DFT results

Crystal	Space group	Case	experimental value	Theory	Remark	Result
RbAlPH	P6_3mc	-	-	PBEsol	without LO-TO splitting	highest-frequency Γ mode without LO–TO splitting 1662 cm-1
MgZn2O3	I4/mmm	biaxially strained by +1.5% in the (001) plane	MgZn2O3 (alloy, P63mc): band gap 3.99 eV (film, optical transmission)	LAK	-	calculated Eg (direct) 3.394 eV
Pb3Sn2S5	Immm	-	-	PBEsol	-	lowest zone-center optical phonon frequency (negative if imaginary) -39.62 cm-1
CaMgZnAl	F-43m	-	-	OFR2	-	formation enthalpy -0.14 eV atom⁻¹
molybdenum(III) bromide	R-3c	-	-	PBE0	not the ground state	calculated energy gap 2.86 eV
La2InGe	P4/mmm	-	-	PET-MAD-S 1.6 (machine-learned potential)	-	GH 15.64 GPa; polycrystalline Young's modulus (Hill) 43.00 GPa; stiffness matrix element C11 78.12 GPa; stiffness matrix element C12 61.17 GPa; stiffness matrix element C13 43.59 GPa; stiffness matrix element C33 69.26 GPa
Ti2N2O	Cmc21	-	-	PBEsol+DMFT	-	maximum long-time d-shell magnetic moment in the paramagnetic phase 0.051 μ_B; largest instantaneous d-electron local moment 1.326 μ_B
MgGa2Te4	I-4	-	-	AM05	doubtful: it includes the strain energy of another functional's geometry	formation enthalpy -0.45 eV atom⁻¹
Ca2Pt2Sn	Immm	-	-	PBEsol	-	incompressibility 88 GPa
Ca2Al2Se5	Ima2	-	-	r2SCAN	-	calculated energy gap 1.20 eV
Pt2PdGa	P4/mmm	-	-	PET-OMat-S (machine-learned potential)	-	mean atomic volume 15.2 Å³/atom
NiSbAs	Pmn2_1	-	-	PBEsol	-	lowest zone-center optical phonon frequency (negative if imaginary) 94.84 cm-1
SrHfNb2O8	C2/m	-	-	CHGNet 0.3.0+D3(BJ) (machine-learned potential)	doubtful: it relaxed to a cell whose proportions differ from the given one's by over 8%	GH 22.64 GPa; polycrystalline Young's modulus (Hill) 56.86 GPa; highest Γ-point phonon frequency of the simulation cell 874.6 cm-1; ν (Hill average) 0.256; longitudinal wave velocity of the polycrystalline aggregate 3.739 km s⁻¹; polycrystalline shear wave velocity 2.142 km s⁻¹
In3Al2Sb2As3	R3m	-	-	PBEsol	without LO-TO splitting	highest-frequency Γ mode without LO–TO splitting 353 cm-1
BaIrNiCu	R3m	-	-	PBEsol	without LO-TO splitting	highest-frequency Γ mode without LO–TO splitting 244 cm-1
In3GaN2SbAs	Cm	-	-	SevenNet-0 (machine-learned potential)	doubtful: it relaxed to a cell whose proportions differ from the given one's by over 8%	mean atomic volume 21.8 Å³/atom
SrPdCuGe2	I-4m2	-	-	HSE06	-	stiffness matrix element C33 126.0 GPa; stiffness matrix element C44 36.37 GPa; ν (Hill average) 0.310; longitudinal wave velocity of the polycrystalline aggregate 4.310 km s⁻¹; polycrystalline shear wave velocity 2.262 km s⁻¹; Debye characteristic temperature from elastic data 280.4 K
TaVTi4Ga2	I4/mmm	biaxially strained by -1% in the (001) plane	-	v2-sregTM	-	N(E) within ~0.2 eV of EF 1.150 states/eV per atom; spin polarisation near the Fermi level -10.49 %; maximum local spin moment 1.255 μ_B
W2InGaO8	Imm2	external pressure of 3 GPa	-	PBEsol	-	mean atomic volume 11.2 Å³/atom
Sn3Ge8Pb	P3m1	-	-	MACE-MPA-0 (machine-learned potential)	-	lowest zone-center optical phonon frequency (negative if imaginary) 27.22 cm-1
Mo2VC	P6_3/mmc	in the Ti2VC lattice	-	r2SCAN	-	N(E) within ~0.2 eV of EF 0.578 states/eV per atom; spin polarisation near the Fermi level 22.06 %; maximum local spin moment 1.322 μ_B
Mg3SSe2	Immm	biaxially strained by -2% in the (001) plane	-	PBEsol	-	mean atomic volume 18.7 Å³/atom
HgZn2SeTe2	Imm2	+1% uniaxial strain along [010]	-	HISS	-	mean atomic volume 28.6 Å³/atom
Ti2CuAl5	P4/mmm	-	-	HSE06	-	calculated energy gap 0.00 eV